DFT results

- CrRuPt2Cd2 [R3m]: PET-OMat-S (machine-learned potential) formation enthalpy 0.3 eV atom⁻¹
- K3Na3Cu6As4 [Cm], -1.5% equibiaxial strain in (001): GGA-PBEsol calculated bandgap 0.7 eV
- ordered Sn0.1Si0.4Ge0.5 [I-4], ε_[001] = +0.8%, uniaxial: HSE06@PBE calculated bandgap 1.0 eV
- ScAl2N3 [Cm]: GGA-PBEsol hole conductivity effective mass (directional harmonic mean) 0.661 m0
- chalcopyrite CuGaSe2 [I-42d]: SevenNet-0 (machine-learned potential) V/N 23 Å³/atom [experimental value: volume 21.76 Å³/atom (293 K, diffraction)]
- ZnTe (zinc telluride), under biaxial strain of -1.5% in the (001) plane, other dimensions fixed: PET-MAD-S 1.6 (machine-learned potential) total energy per atom referenced to zero strain 4.445 meV per atom, average in-plane stress (σ_xx + σ_yy)/2 (tensile > 0) -1.704 GPa
- ordered Sn1.5Si1.5Pb2 [Cm]: MACE-MPA-0 (machine-learned potential) (remark: without LO-TO splitting) highest-frequency Γ mode without LO–TO splitting 374 cm-1
- WAsBr [P-6m2]: MACE-MPA-0 (machine-learned potential) (remark: doubtful: it includes the strain energy of another functional's geometry) total-energy difference E − E(ordered P63mc) 16.17 meV per atom
- ordered Ga0.25Al0.75As [Pm]: GGA-PBE electron band mass 0.10 m0
- ordered Ga0.5Al0.5P [R3m], +2% equibiaxial strain in (11-20): GGA-PBE (remark: doubtful) electron band mass 0.40 m0
- BaCa2Sb2 [P-3m1]: GGA-PBE second-order elastic constant C13 18.75 GPa, second-order elastic constant C33 41.74 GPa, second-order elastic constant C44 22.68 GPa
- BiNbBr8 [C2/m]: PBE+D3(BJ) hole conductivity effective mass (directional harmonic mean) 0.513 m0, G_VRH 6.76 GPa, aggregate Young's modulus Y (VRH) 17.30 GPa, Poisson's ratio (Hill) 0.280
- spinel tin nitride [Fd-3m]: GGA-PBEsol Debye temperature from elastic constants 510.6 K
- CaSi2 (calcium disilicide) [P-3m1], lattice fixed to that of BaSi2: GGA-PBE average nearest-neighbor distance ⟨d_NN⟩ 2.756 angstrom, average distance from the Ca site to its 6 nearest neighbors 3.240 angstrom
- ordered GeSe0.4Te0.6 [R-3m]: PBEsol+SOC (remark: doubtful: the gap is so narrow that the bands may be crossed or inverted) calculated min. direct gap 0.154 eV
- C2Si [P3m1], under biaxial strain of -3.6% in the (0001) plane, other dimensions fixed: CHGNet 0.3.0 (machine-learned potential) (remark: without LO-TO splitting) highest-frequency Γ mode without LO–TO splitting 956 cm-1